Calculated properties

| Crystal | Symmetry | Case | Method | Remark | Result | expt. |
|---|---|---|---|---|---|---|
| trigonal CdGeCO | P3m1, #156 | - | PBEsol | - | E_f 0.42 eV/atom | - |
| rhombohedral ordered Ga₁.₅Al₀.₅O₃ | R3, #146 | uniaxial [1-100] strain of +2.4% | PBEsol | - | a 5.026 Å; lattice constant c 13.28 Å; calculated density 5.792 g/cm^3; average nearest-neighbor distance 1.906 Å; shortest Ga–neighbor distance in the first coordination shell 1.912 Å; maximum distance from Ga to its first-shell neighbors 2.143 Å | - |
| orthorhombic TiVSiGe | Pmm2, #25 | - | rSCAN | - | E_f -0.33 eV/atom | - |
| tetragonal VSi₂ | I4/mmm, #139 | - | SevenNet-0 (machine-learned potential) | without LO-TO splitting | top zone-centre optical mode 364 cm^-1 | - |
| monoclinic Hf₂ZrTiS₂Se₆ | Cm, #8 | (100) in-plane biaxial strain of -1.5% | LDA | - | density of states within about 0.4 eV of the Fermi energy 0.192 states/eV per atom | - |
| rhombohedral Na₂Li₂TeSe | R3m, #160 | - | PBE | - | E_f -1.01 eV/atom | - |
| BiSbSe₃ | - | freestanding sheet | PBEsol | - | calculated VBM–CBM gap 0.60 eV | - |
| D019 Ti3Ga | P63/mmc | -1.5% biaxial strain in the (0001) plane | r2SCANh | - | calculated VBM–CBM gap 0.00 eV | - |
| trigonal PdS₂ | P-3m1, #164 | at p = 3 GPa | PW91 | doubtful | average Fermi velocity 4.420 10⁵ m/s | - |
| tetragonal Hg₂CrO₄ | I4/mmm, #139 | - | TPSS | - | magnetic moment 0.16 Bohr magnetons per atom | - |
| tetragonal Sr₂ZrRuO₆ | I4/m, #87 | (001) in-plane biaxial strain of +2% | MACE-MPA-0 (machine-learned potential) | - | V/N 13.8 Å³/atom | - |
| orthorhombic ZrSiO₄ | Cmmm, #65 | at p = 6 GPa | SevenNet-0 (machine-learned potential) | - | V/N 10.3 Å³/atom | ZrSiO4 (I41/amd) at ambient pressure: volume 10.97 Å³/atom (diffraction) |
| SnPt3SSe7 | P3m1 | +2.4% biaxial strain in the (0001) plane | PBE+D3(BJ) | - | V/N 21.1 Å³/atom | - |
| LiWO3 | Pm-3m | - | PBEsol | without LO-TO splitting | top zone-centre optical mode 713 cm^-1 | - |
| tetragonal Ga₂AlAs₃ | I-4m2, #119 | uniaxial [110] strain of +1% | PBE | - | V/N 23.8 Å³/atom | - |
| trigonal CsBiMo₂O₈ | P-3m1, #164 | - | PBEsol | - | me* 1.42 m_0 | - |
| rhombohedral ordered Mg₀.₅Cd₀.₅Te | R3m, #160 | (0001) in-plane biaxial strain of -0.75% | PBEsol | - | (0001) out-of-plane strain 0.658 % | - |
| HfZrGe2O8 | I-4 | +3% biaxial strain in the (001) plane, other dimensions held | HSE06@PBE | - | calculated VBM–CBM gap 5.36 eV | - |
| hexagonal SnSi₂ | P6/mmm, #191 | - | r²SCAN | - | density of states within about 0.2 eV of the Fermi energy 0.511 states/eV per atom; average Fermi velocity 11.70 10⁵ m/s | - |
| monoclinic BeMg₃O₄ | Cm, #8 | - | PBE | - | me* 0.37 m_0 | - |
| Cu2FCl | P4/mmm | - | PET-MAD-S 1.6 (machine-learned potential) | - | V/N 13.9 Å³/atom | - |
| Zn2AsBr | P3m1 | - | LDA | - | V/N 24.1 Å³/atom | - |
| orthorhombic YAlO₃ | Imma, #74 | - | PBE | - | calculated VBM–CBM gap 4.40 eV | - |
| BiSc₃Se₃Te₃ | - | freestanding sheet | rSCAN | doubtful | VBM depth below vacuum 6.32 eV | - |
| ScYAlN3 | P3m1 | - | PBE | - | elastic Debye temperature θD 694.8 K | - |
| tetragonal LaTaO₄ | P-4m2, #115 | using the YTaO₄ cell parameters | PBEsol | doubtful | calculated min. direct gap 1.594 eV | - |
| tetragonal LiBe₂Ge₂ | P4/nmm, #129 | - | r²SCAN | - | calculated density 3.937 g/cm^3; average nearest-neighbor distance 2.385 Å; a 3.750 Å; lattice constant c 10.21 Å; ⟨d⟩ from the Li site to its 16 NNs 3.031 Å | - |
| trigonal WMo₃SeTe₇ | P3m1, #156 | (0001) in-plane biaxial strain of -1.5% | r2SCAN+rVV10 | doubtful | directionally averaged hole effective mass (harmonic mean) 1.841 m_0 | - |
| hexagonal CaMg₄Y | P-6m2, #187 | (0001) in-plane biaxial strain of -1.6% | PBEsol | - | V/N 25.7 Å³/atom | - |
| rhombohedral Sb₂Se₂Te | R3m, #160 | - | PBE+D3 | - | V/N 28.8 Å³/atom | volume 28.79 Å³/atom (diffraction) |
| rhombohedral Cd₃Mg₄S₄Se₃ | R3m, #160 | (11-20) in-plane biaxial strain of +2.4%, no out-of-plane cell relaxation | LDA | - | calculated VBM–CBM gap 1.05 eV | - |
| trigonal LaGe₂SbTe₅ | P3m1, #156 | - | rev-vdW-DF2 | - | V/N 31.5 Å³/atom | - |